Computed values

Formula; Space group; Case; expt.; Functional; Remark; Result
w-BN; P6_3mc; -; BN (hexagonal, P63/mmc): band gap = 6.4 eV (approximate); PBE; -; theoretical band gap 5.3 eV
TiSi3C4; P-4m2; -1% biaxial strain in the (001) plane; -; GFN1-xTB (tight binding); -; "hole mass (harmonic mean over directions) 1.159 m_e; energy relative to the unstrained cell 2.166 meV/atom; mean in-plane stress, positive in tension -3.087 GPa"
beta-Sn; -; -1.6% biaxial strain in the (001) plane; unstrained Sn (I41/amd): volume = 27.05 Å³/atom (diffraction); PBEsol; -; volume 26 Å³ per atom
CdI2-type PdTe2; -; at 3 GPa; -; PBE; -; "density of states within about 0.2 eV of the Fermi level 0.492 states/eV per atom; mean Fermi velocity 6.748 10⁵ m/s"
Sc2InAlN4; R3m; -; -; PET-MAD-S 1.6 (machine-learned potential); -; bulk modulus 214 GPa
rocksalt LaTe; Fm-3m; at 1.5 GPa; -; PBEsol; doubtful; electron-phonon coupling constant λ 0.422
AgAl; P6_3/mmc; -; -; r2SCAN; -; "resistivity from phonons at 300 K (in the basal plane) 9.412 μΩ cm; resistivity from phonons at 300 K (along c) 10.28 μΩ cm; electron-phonon coupling constant λ 0.450; electrons' mean free path at 300 K 11.88 nm"
defect chalcopyrite ZnGa2Te4; -; -; -; PBE; -; hole mass (harmonic mean over directions) 0.209 m_e
Tl3TaS4; I-43m; -; band gap = 2.7 eV (optical absorption edge); PBEsol; -; theoretical smallest direct gap 2.418 eV
ZrTi3N2; Amm2; -; -; r2SCAN; -; bulk modulus 205 GPa
Pb2CdS2Se; P-3m1; -; -; PBE0; -; theoretical smallest direct gap 1.899 eV
Cu2O; Pn-3m; +1.5% uniaxial strain along [001], other dimensions held; unstrained Cu2O (cuprite, Pn-3m): band gap = 2.17 eV; PBEsol; -; theoretical smallest direct gap 0.502 eV